Calculated properties

| crystal | symmetry | expt. | theory | average volume per atom [Å³/atom] |
|---|---|---|---|---|
| VRu | No. 129 | VRu (Pm-3m): volume 13.37 Å³/atom (diffraction) | AM05 | 13 |
| Ba₂ZnIn | No. 123 | - | mBEEF | 37 |
| AuAlSeS | No. 3 | - | r2SCAN | 20 |
| CaCuF₄ | No. 14 | CaCuF4 (I4/mcm): volume 12.43 Å³/atom (diffraction) | PBEsol | 14 |